cubic spinel Ge3N4: calculated and measured properties

Shear modulus. Experiment gives 188 GPa (laser ultrasonics) and 141 GPa (γ, spinel, nanoindentation). Calculations give 168.2 GPa with DFT (PBEsol), 176 GPa with MS2, 177 GPa with DFT-LDA, 183 GPa with r2SCAN+rVV10, 186 GPa with PBE0, 169 GPa with AM05, 182 GPa with SCAN, 182 GPa with DFT (r2SCAN), 157.7 GPa with DFT (PBE), 185 GPa with r2SCAN+D3, 174 GPa with B3LYP, 185 GPa with hybrid DFT (HSE06), 135 GPa with vdW-DF2 and 159.2 GPa with PET-OMat-S (machine-learned potential).

Highest zone-center phonon (calculated without LO-TO splitting). In the lab it is 854 cm⁻¹ (polycrystal, Raman). Calculations give 861.6 cm⁻¹ with DFT-LDA, 825.6 cm⁻¹ with DFT (PBEsol), 853 cm⁻¹ with DFT (r2SCAN), 861.9 cm⁻¹ with r2SCAN+D3(BJ)-ATM, 819 cm⁻¹ with PET-OMAD-S (machine-learned potential), 794.9 cm⁻¹ with DFT (PBE), 877 cm⁻¹ with hybrid DFT (HSE06), 980.4 cm⁻¹ with Hartree-Fock, 846.4 cm⁻¹ with PET-MAD-S 1.6 (machine-learned potential) and 865.5 cm⁻¹ with r2SCAN+D3(BJ).

Bulk modulus. In the lab it is 254 GPa (room-temperature compression curve) and 322 GPa (laser ultrasonics). Calculations give 252 GPa with r2SCAN+rVV10, 209.6 GPa with PET-OMat-S (machine-learned potential), 221 GPa with vdW-DF3-opt2, 212.3 GPa with DFT (PBE), 247 GPa with DFT (r2SCAN), 225 GPa with PBE+D3, 205 GPa with BEEF-vdW, 233 GPa with AM05, 260 GPa with PBE0, 259 GPa with hybrid DFT (HSE06), 249 GPa with DFT-LDA, 254 GPa with RPA, on the r2SCAN structure, 234.8 GPa with DFT (PBEsol) and 165 GPa with vdW-DF2.